Cu2SiO4 (I-42d), under biaxial strain of -0.8% in the (001) plane | LDA+U | net magnetic moment: 0.29 μB/atom
ZnRhF6 (R-3) | r2SCAN | net magnetic moment: 0.12 μB/atom
Mn3Ge (P63/mmc) | PBEsol | net magnetic moment: 1.10 μB/atom; vs experiment: Mn3Ge (D0_22, I4/mmm): saturation moment per atom = 0.23 μB (298 K, composition Mn3.4Ge)
CoPt3 (Pm-3m) | r2SCAN+rVV10 | net magnetic moment: 0.72 μB/atom; vs experiment: saturation moment per atom = 0.7 μB
MnPt2 (Immm) | HSE06 (remark: not the ground state) | net magnetic moment: 1.57 μB/atom
Ru2NiPtO8 (Immm), at the lattice parameters of Ru2PdPtO8 | r2SCAN | net magnetic moment: 0.13 μB/atom
L21 Co2FeAl, uniaxially strained by +1.5% along [111], zero transverse strain | r2SCAN | net magnetic moment: 1.26 μB/atom; vs experiment: unstrained Co2FeAl (L2_1, Fm-3m): saturation moment per atom = 1.32 μB (4 K)
Fe2PdPt (I-4m2) | LAK | net magnetic moment: 1.78 μB/atom